MoWO6 (P4mm, no. 99), -1.6% uniaxial strain along [110]; r2SCAN meta-GGA; longitudinal stress in uniaxial tension (+) or compression (−) -7.355 GPa
LaMnTiSi2 (I-4m2, no. 119), on the lattice of LaMnTiGe2; DFT (PBEsol); mean density of states in a window of roughly ±0.2 eV centred on EF 0.622 states/eV per atom; spin polarization near the Fermi level -45.63 %; maximum atom-resolved spin moment 2.272 μ_B; magnetocrystalline anisotropy energy (positive for an easy axis) 0.025 meV/atom; Ku 0.211 MJ/m³; orbital magnetic moment of the most magnetic element 0.023 μ_B
chalcopyrite silver aluminium selenide, +1% uniaxial strain along [001], other dimensions held; HSE03; calculated direct band gap 2.094 eV; median optical excitation energy 6.238 eV; vs observed: unstrained AgAlSe2 (I-42d): band gap = 2.55 eV
W3MoO12 (I4mm, no. 107), +2% biaxial strain in the (110) plane, other dimensions held; r2SCAN meta-GGA; energy difference ΔE with respect to the unstrained lattice 10.12 meV/atom; average of the two in-plane principal stresses (tension taken as positive) 5.900 GPa
Ti2InC (R3m, no. 160); RPA@r2SCAN; E_f -0.70 eV per atom
Au5Zn (P-62m, no. 189), -1.5% uniaxial strain along [0001], other dimensions held; r2SCAN meta-GGA; nearest-neighbor distance averaged over all atoms 2.840 angstrom; minimum distance from Au to its nearest neighbors 2.813 angstrom; distance from Au to its farthest first-shell neighbor 2.908 angstrom
NpFe2Si2 (I4/mmm, no. 139), +4.5% biaxial strain in the (001) plane, other dimensions held; PBEsol+SOC (remark: doubtful); mean density of states in a window of roughly ±0.2 eV centred on EF 1.845 states/eV per atom; maximum atom-resolved spin moment 0.032 μ_B
Li3ClI2 (Imm2, no. 44); DFT (PBEsol); harmonic average of the effective mass of holes over crystal directions 1.069 m₀; G_Hill 5.62 GPa; Hill-averaged Young's modulus 15.33 GPa; Poisson's ratio νH in the Hill approximation 0.364; polycrystalline longitudinal sound velocity 2.916 km s⁻¹
potassium hexafluoroiridate(V) (R-3m, no. 166); r2SCAN meta-GGA; onset of the high-absorption region (α ≥ 10/μm) 3.143 eV; absorption index k at 589 nm 0.000
1T-vanadium ditelluride (P-3m1, no. 164), -3% biaxial strain in the (0001) plane; rev-vdW-DF2; energy difference ΔE with respect to the unstrained lattice 9.785 meV/atom; average of the two in-plane principal stresses (tension taken as positive) -2.462 GPa
In3Al3As4Bi2 (Cm, no. 8); PET-OMAD-S (machine-learned potential); softest optical mode frequency at q = 0 (negative if unstable) 26.92 1/cm
CsHI2 (I4/mcm); DFT (PBEsol); average electron effective mass 0.71 m₀